{"formula": "O5TaV", "sg": "Pnma", "xc": "r²SCAN+U+rVV10", "E_f [eV/atom]": -2.73}
{"formula": "O7Si2W", "sg": "P4bm", "xc": "r2SCAN meta-GGA", "E_f [eV/atom]": -2.70}
{"formula": "Ba23NiO30Sr6", "sg": "P1", "xc": "PBE0", "E_f [eV/atom]": -2.56}
{"formula": "Pt3Te", "sg": "R-3", "xc": "r²SCAN+D4", "E_f [eV/atom]": 0.00}
{"formula": "BaCaPd4Si4", "sg": "C2", "xc": "r2SCAN meta-GGA", "E_f [eV/atom]": -0.71}
{"formula": "CuPt2", "sg": "P-3m1", "xc": "r2SCAN meta-GGA", "E_f [eV/atom]": -0.13}
{"formula": "Se4V3", "sg": "P63/m", "xc": "DFT (PBEsol)", "E_f [eV/atom]": -0.80}
{"formula": "KNaNb2O6", "sg": "Amm2", "xc": "r2SCAN meta-GGA", "E_f [eV/atom]": -2.75}
{"formula": "Na3O6Pr2Y", "sg": "C2/m", "xc": "r²SCAN+rVV10", "E_f [eV/atom]": -2.92}
{"formula": "C49O", "sg": "R3m", "xc": "HSE06 hybrid DFT", "E_f [eV/atom]": 0.18}
{"formula": "Ag2Re2TaTi2", "sg": "I4/mmm", "xc": "r2SCAN meta-GGA", "E_f [eV/atom]": -0.30}
{"formula": "Y2Al2Si2As", "sg": "R-3m", "xc": "r²SCAN+rVV10", "E_f [eV/atom]": -0.83}
{"formula": "ordered Mg0.5Cd0.5Te", "sg": "I-42d", "xc": "r2SCAN meta-GGA", "E_f [eV/atom]": -0.81}
{"formula": "Fe6GaTe2", "sg": "Cmcm", "xc": "r2SCAN meta-GGA", "E_f [eV/atom]": 0.04}
{"formula": "RbSc15Te16", "sg": "P-3m1", "xc": "r²SCAN+rVV10", "E_f [eV/atom]": -1.31}
{"formula": "BaGeOsSc2", "sg": "P4/nmm", "xc": "r2SCAN meta-GGA", "E_f [eV/atom]": -0.69}
{"formula": "Li2CuSc2Hf6Te8Se8", "sg": "P3m1", "case": "no spin", "xc": "r²SCAN+rVV10", "E_f [eV/atom]": -1.26}
{"formula": "LaN12Sr4ThW4", "sg": "Cmmm", "xc": "r2SCAN meta-GGA", "E_f [eV/atom]": -1.23}
{"formula": "Fe2O5Y", "sg": "Pbam", "xc": "r²SCANh", "E_f [eV/atom]": -2.37}
{"formula": "NbSeSi3Zr", "sg": "Cmcm", "xc": "r2SCAN meta-GGA", "E_f [eV/atom]": -0.80}
{"formula": "CuHo8Li7O16", "sg": "Pm", "xc": "r2SCAN meta-GGA", "E_f [eV/atom]": -3.14}
{"formula": "FeSc2S4", "sg": "Fd-3m", "xc": "r2SCAN meta-GGA", "E_f [eV/atom]": -1.70}
{"formula": "ordered Hf1.5Zr0.5O3", "sg": "Cmm2", "xc": "r2SCAN meta-GGA", "E_f [eV/atom]": -3.34}
{"formula": "O48Sb16UW7", "sg": "P1", "xc": "r²SCANh", "E_f [eV/atom]": -1.85}
{"formula": "AgNaNi2O8V2", "sg": "P21/m", "xc": "r²SCAN+rVV10", "E_f [eV/atom]": -1.88}
{"formula": "AuGeSc", "sg": "P63mc", "xc": "r2SCAN meta-GGA", "E_f [eV/atom]": -0.79}
{"formula": "Pt3Y5", "sg": "I4/mcm", "xc": "r2SCAN meta-GGA", "E_f [eV/atom]": -1.05}
{"formula": "F9MgSn2", "sg": "P-1", "xc": "r2SCAN meta-GGA", "E_f [eV/atom]": -2.96}
{"formula": "BeNi2Si2", "sg": "P4/mmm", "xc": "r2SCAN meta-GGA", "E_f [eV/atom]": -0.37}
{"formula": "Heusler AlFeNi2", "xc": "r2SCAN meta-GGA", "E_f [eV/atom]": -0.35}
{"formula": "tetragonal GeO2", "xc": "r2SCAN meta-GGA", "E_f [eV/atom]": -1.81, "observed": "formation enthalpy -580.1 kJ/mol (298.15 K)"}
{"formula": "Al2SbAs", "sg": "P-4m2", "xc": "r²SCAN+rVV10", "E_f [eV/atom]": -0.39}